{"compound": "tetragonal Ag4SnSb", "space_group": "P4/mmm, #123", "method": "DFT-HSE06", "remark": "doubtful", "density of states within about 0.2 eV of the Fermi level [states/eV per atom]": 0.351}
{"compound": "rhombohedral KN3", "space_group": "R-3m, #166", "method": "DD-PBE0", "calculated smallest direct gap [eV]": 8.072}
{"compound": "monoclinic Cu5AgO2", "space_group": "Cm, #8", "method": "MACE-MPA-0 (machine-learned potential)", "bulk modulus [GPa]": 95}
{"compound": "tetragonal NbIrCo2", "space_group": "P4/mmm, #123", "method": "DFT (LDA)", "lowest optical phonon at the zone centre (negative if imaginary) [cm⁻¹]": 149.8}
{"compound": "cubic CsPbF3", "method": "DFT-PBEsol", "mean electronic relative permittivity": 3.081, "long-wavelength refractive index (mean over directions)": 1.755, "birefringence (extraordinary less ordinary index)": 0.000, "expt.": "refractive index = 1.599 (powder, at 589 nm, grain immersion)"}
{"compound": "orthorhombic La6Cu3Ni", "space_group": "Amm2, #38", "system": "under uniaxial strain of +0.5% in the [010] direction", "method": "r2SCAN+SOC", "remark": "doubtful", "density of states within about 0.2 eV of the Fermi level [states/eV per atom]": 0.960}
{"compound": "rhombohedral CaCuF6", "space_group": "R-3, #148", "system": "(0001) in-plane biaxial strain of +1.6%", "method": "MS1", "spin polarisation near the Fermi level [%]": 100, "largest spin moment on one atom [μB]": 0.651}
{"compound": "Ba2Rh", "space_group": "Fm-3m", "method": "DFT-PBEsol", "energy of formation [eV/atom]": -0.1}
{"compound": "triclinic Zn2SnSiAs3P", "space_group": "P1, #1", "method": "DFT-HSE06", "highest zone-centre vibration of the computed cell [cm⁻¹]": 444.6, "energy of mixing from Zn2SnSiAs4 and Zn2SnSiP4 in the I-4 structure [meV/atom]": 3.199}
{"compound": "cubic VCr", "space_group": "Pm-3m, #221", "system": "in the VMo lattice", "method": "WC", "density of states within about 0.2 eV of the Fermi level [states/eV per atom]": 1.255, "mean Fermi velocity [10⁵ m/s]": 3.730, "spin polarisation near the Fermi level [%]": -10.12, "largest spin moment on one atom [μB]": 0.222}
{"compound": "trigonal Ti2VC2Si", "space_group": "P3m1, #156", "method": "PET-MAD-S 1.6 (machine-learned potential)", "bulk modulus [GPa]": 183}
{"compound": "Hf4AlN2Te", "space_group": "P-6m2", "method": "DFT-HSE06", "density of states within about 0.2 eV of the Fermi level [states/eV per atom]": 0.312}
{"compound": "cubic KBaHgSb", "space_group": "F-43m, #216", "method": "DFT-PBEsol", "remark": "without LO-TO splitting", "top optical phonon [cm-1]": 125}
{"compound": "orthorhombic IrAl2", "space_group": "Immm, #71", "method": "MACE-MPA-0 (machine-learned potential)", "volume [Å³/atom]": 14}
{"compound": "cubic Pt7Te", "space_group": "Fm-3m, #225", "method": "DFT-PBEsol", "lowest optical phonon at the zone centre (negative if imaginary) [cm⁻¹]": 27.07, "electron-phonon coupling constant λ": 1.185, "electrons' mean free path at 300 K [nm]": 1.509}
{"compound": "orthorhombic CaZr2TeO8", "space_group": "Cmmm, #65", "method": "DFT-r2SCAN", "energy of formation [eV/atom]": -2.8}